cubic Sr-Ca-Al-Ga compound SrCaAlGa (F-43m) by DFT (PBEsol) (remark: without LO-TO splitting) => highest zone-center phonon 194 cm⁻¹
cubic Mg-Ti-Zn compound MgTiZn2 (Fm-3m) by BEEF-vdW (remark: without LO-TO splitting) => highest zone-center phonon 257 cm⁻¹
tetragonal aluminum silicide Al4Si (I4/m) by MACE-MPA-0 (machine-learned potential) (remark: without LO-TO splitting) => highest zone-center phonon 260 cm⁻¹
In4Sb3Bi (P-43m) by LDA+SOC (remark: without LO-TO splitting) => highest zone-center phonon 173 cm⁻¹
tetragonal barium aluminum oxide BaAl2O4 (I41/a) by DFT (PBEsol) (remark: without LO-TO splitting) => highest zone-center phonon 702 cm⁻¹
orthorhombic indium aluminum oxide InAlO3 (Cmc21) by HSE06+D3(BJ) (remark: without LO-TO splitting) => highest zone-center phonon 816 cm⁻¹
NiAs-type TiSe by DFT-LDA (remark: without LO-TO splitting) => highest zone-center phonon 283 cm⁻¹
W2GaC (R3m), +2.4% biaxial strain in the (0001) plane, other dimensions held by hybrid DFT (HSE06) (remark: without LO-TO splitting) => highest zone-center phonon 632 cm⁻¹
rhombohedral LiLuC2O6 (R-3), +2.4% strain along the [0001] axis, no transverse cell relaxation by DFT (PBEsol) (remark: without LO-TO splitting) => highest zone-center phonon 1427 cm⁻¹
B1 GaN, biaxially strained by +4.5% in the (110) plane by hybrid DFT (HSE06) (remark: without LO-TO splitting) => highest zone-center phonon 213 cm⁻¹; vs experiment: unstrained GaN (F-43m): highest zone-centre phonon = 552 cm⁻¹
Hf2RhCu3 (P4mm), at 4 GPa by DFT (r2SCAN) (remark: without LO-TO splitting) => highest zone-center phonon 213 cm⁻¹
Mg2TeO5 (Cmcm) by DFT (r2SCAN) (remark: without LO-TO splitting) => highest zone-center phonon 851 cm⁻¹
Hf3BN2 (Immm), -0.75% biaxial strain in the (001) plane by DFT (r2SCAN) (remark: without LO-TO splitting) => highest zone-center phonon 678 cm⁻¹
Cd2PbS2Te (Imm2) by hybrid DFT (HSE06) (remark: without LO-TO splitting) => highest zone-center phonon 283 cm⁻¹
hexagonal Y-Cu-Sn compound YCuSn (P63mc), keeping the ZrCuSn lattice by DFT (r2SCAN) (remark: without LO-TO splitting) => highest zone-center phonon 241 cm⁻¹
rhombohedral zinc chromium fluoride ZnCrF6 (R-3), under uniaxial strain of -1.2% in the [0001] direction by HISS (remark: without LO-TO splitting) => highest zone-center phonon 697 cm⁻¹